First-principles data

orthorhombic chromium boride CrB4(110) (Immm), 7.2 Å thin film / BLYP (remark: doubtful) / calculated band gap: 0.00 eV
beta-Ge3N4 (P63/m), (0001) surface, 6.2 Å film / HSE06@PBE / calculated band gap: 2.18 eV
L12 Fe3Pd(111) (Pm-3m), 6.4 Å thin film / r2SCAN+rVV10 / calculated band gap: 0.00 eV
MgSiO3 (C2/m) / DFT (PBEsol) / calculated band gap: 4.49 eV; vs measured: MgSiO3 (enstatite, Pbca): band gap 8.8 eV (300 K, normal-incidence specular reflectance)
stishovite (SiO2), (001)-oriented surface, 4.0 Å thin film / r2SCAN meta-GGA / calculated band gap: 2.84 eV; vs measured: bulk SiO2 (P42/mnm): optical gap 8.75 eV (single crystal, 290 K, optical absorption threshold)
4H-SiC (P63mc), (10-10) surface, 10.7 Å film, hydrogen-capped / PBE0@PBE / calculated band gap: 4.23 eV; vs measured: bulk SiC (4H, P63mc): band gap 3.26 eV (300 K)
monoclinic magnesium zinc cadmium oxide Mg8ZnCdO10 (P2/m) / DFT (PBE) / calculated band gap: 2.70 eV
Mg2STe (Cm), (010) surface, 8.7 Å film / HSE06 hybrid DFT / calculated band gap: 3.20 eV
FeCo2Ni3 (C2/m), (100) surface, 4.0 Å film / DFT (PBEsol) / calculated band gap: 0.00 eV
paraguanajuatite (Bi2Se3) / DFT-LDA (remark: doubtful: the gap is so narrow that the bands may be crossed or inverted) / calculated band gap: 0.04 eV; vs measured: band gap 0.3 eV (rhombohedral, single crystal)
trigonal In2SeS (P3m1), free-standing 2D crystal, N = 3 layers / HSE06@PBE / calculated band gap: 1.55 eV
tetragonal vanadium niobium oxide VNbO4(110) (I41md), 4.7 Å thin film / DFT (PBEsol) (remark: doubtful: the gap is so narrow that the bands may be crossed or inverted) / calculated band gap: 0.04 eV
trigonal In2GaAs2Sb(11-20) (P3m1), 4.3 Å thin film / DFT (PBE) / calculated band gap: 1.37 eV
orthorhombic Pt2GeSi (Pmc21) / rev-vdW-DF2 / calculated band gap: 0.00 eV
NaCl-type BaSe(110), 14.1 Å thin film / PBE+D3 / calculated band gap: 1.69 eV; vs measured: bulk BaSe (NaCl type, Fm-3m): band gap 3.42 eV (single crystal, 2 K, indirect, X conduction band to Gamma valence band)
tetragonal Pb2SeS (P4/mmm) / rVV10+SOC (remark: doubtful: the gap is so narrow that the bands may be crossed or inverted) / calculated band gap: 0.04 eV; vs measured: PbS0.5Se0.5 (alloy, Fm-3m): band gap 0.33 eV (300 K)
GeNiSi, (110)-cut slab, film thickness ~8 Å / DFT (PBE) / calculated band gap: 0.00 eV
tetragonal neodymium rhodium silicide NdRh2Si2(100) (I4/mmm), 8.1 Å thin film / optB88-vdW / calculated band gap: 0.00 eV
CsCl-type IrGa (Pm-3m), (110) surface, 6.5 Å film / HSEsol / calculated band gap: 0.00 eV
orthorhombic CsHClF (Ima2) / DFT (PBEsol) / calculated band gap: 5.17 eV
trigonal magnesium zinc telluride MgZnTe2(11-20) (P3m1), 8.8 Å thin film / HSE06@PBE / calculated band gap: 3.02 eV
platinum nickel silicide PtNiSi2, (110)-cut slab, ≈9 Å thick, Ni → Ir substitution at the outermost Ni sites / DFT (PBE) / calculated band gap: 0.00 eV
tetragonal SiGe3 (P-4m2) / HSE06 hybrid DFT / calculated band gap: 0.91 eV
theta-Al2O3 (C2/m) / HSE06@PBE / calculated band gap: 6.18 eV; vs measured: band gap 7.4 eV (θ)